First-principles data

Hf3Zr2N4 (C2/m) (-2.4% biaxial strain in the (001) plane) was studied in PBEsol, where its volume equals 12.4 Å³ per atom.
chalcopyrite CdSiAs2 (I-42d) (-2.25% (100) biaxial strain) was studied in WC, where its calculated band gap equals 0.64 eV. Experiment gives unstrained CdSiAs2 (I-42d) a band gap of 1.55 eV.
FeIn5 (I4/mcm) was studied in PET-OMat-S (machine-learned potential), where its lowest optical phonon at the zone centre (negative if imaginary) equals 30.62 cm⁻¹.
ZrSnS4 (C2/m) (at the lattice parameters of ZrTiS4) was studied in MS-PBEl, where its calculated smallest direct gap equals 1.151 eV.
Within WC, MgAl2Se4 (Ima2) (Ima2 order) (remark: doubtful: it includes the strain energy of another functional's geometry) is found to have an energy relative to the P-42m order of 27.43 meV/atom.
TiCo2 (I4_1/amd) was studied in PBEsol, where its density of states within about 0.4 eV of the Fermi level equals 1.112 states/eV per atom, its spin polarisation near the Fermi level equals -5.82 % and its largest spin moment on one atom equals 0.106 μB.
Within PBEsol, AsTlF6 (R-3) is found to have a volume of 16.4 Å³ per atom.
K2NaLaF6 (I4/m) (+0.75% biaxial strain in the (001) plane) was studied in r2SCAN (remark: doubtful), where its hole mass (harmonic mean over directions) equals 4.143 m_e.
HfTiMo2N2 (Pm) was studied in MS-PBEl, where its calculated band gap equals 0.00 eV.
Ta2Si2CGe3 (Cmm2) was studied in PET-MAD-S 1.6 (machine-learned potential), where its bulk modulus equals 128 GPa.
Within r2SCAN, La4Cd4SiGe3 (C2) (remark: without LO-TO splitting) is found to have a highest zone-center phonon frequency of 337 cm⁻¹.
SrPt2AlGe (P4/nmm) (on the lattice of SrPt2SnGe) was studied in r2SCAN, where its density of states within about 0.2 eV of the Fermi level equals 0.539 states/eV per atom.
Al3SbAs2 (P-3m1) (P-3m1 order with 17% unlike pairs) was studied in HSE06 (remark: doubtful: it includes the strain energy of another functional's geometry), where its formation energy equals -0.19 eV per atom.
Re3Si (Fm-3m) was studied in optB86b-vdW, where its volume equals 14.2 Å³ per atom.
Ca2Lu3ScO8 (Cm) was studied in r2SCAN (remark: doubtful), where its hole mass (harmonic mean over directions) equals 1.427 m_e.
PbGe2SSe2 (Imm2) (at 4 GPa) was studied in HSE06, where its calculated band gap equals 0.25 eV.
Within HSE06, SrAg2Te2 (P-3m1) (remark: doubtful: the cell is unstable against strain in DFT) is found to have a bulk modulus of 41 GPa.
BaAl2TiO6 (P4/mmm) was studied in PBEsol, where its formation energy equals -2.70 eV per atom.
Within SevenNet-0 (machine-learned potential), Pt2In3 (P-3m1) (uniaxially strained by -3% along [11-20]) is found to have an energy relative to the unstrained cell of 3.366 meV/atom and a uniaxial stress, positive in tension of -1.611 GPa.
Within PET-OMat-S (machine-learned potential), Mn2Pt3Pd3 (P1) (remark: doubtful) is found to have a formation energy of -0.14 eV per atom.
Within rSCAN, Cu2HgPbSeTe3 (Cm) (remark: doubtful: it includes the strain energy of another functional's geometry) is found to have a formation energy of -0.18 eV per atom.
Ni2CoSn (F-43m) was studied in HISS, where its largest spin moment on one atom equals 1.966 μB.
Au2InAsSe4 (I-4) was studied in r2SCAN (remark: doubtful), where its hole mass (harmonic mean over directions) equals 1.414 m_e.
CaLaGdCu6 (P6/mmm) was studied in PET-OMat-S (machine-learned potential), where its formation energy equals -0.19 eV per atom.
C10H10O4S2 (P-1) was studied in r2SCAN+D3(BJ), where its mean electron effective mass equals 1.66 electron masses.
Fe4Al (I4/m) was studied in WC, where its density of states within about 0.2 eV of the Fermi level equals 0.959 states/eV per atom, its spin polarisation near the Fermi level equals -10.28 % and its largest spin moment on one atom equals 2.072 μB.
B6Sb (R-3m) (at the lattice parameters of B6As) was studied in HSE06@PBE, where its calculated band gap equals 3.04 eV.
Within LDA, NbO (P4/nmm) is found to have a density of states within about 0.2 eV of the Fermi level of 0.689 states/eV per atom and a mean Fermi velocity of 3.592 10⁵ m/s.
BaPbAl4S8 (P422) (-1.5% (100) biaxial strain) was studied in PBEsol, where its energy relative to the unstrained cell equals 3.384 meV/atom and its mean in-plane stress, positive in tension equals -1.488 GPa.
Within HSE06, BaOsFeO6 (P-31m) is found to have a largest spin moment on one atom of 3.213 μB.
Within LDA, TiRuNiSi3 (R3m) (at the lattice parameters of WRuNiSi3) is found to have a density of states within about 0.2 eV of the Fermi level of 0.484 states/eV per atom.
Within PBEsol, TaNb2PO10 (Cm) (at 8 GPa) is found to have a volume of 11.2 Å³ per atom.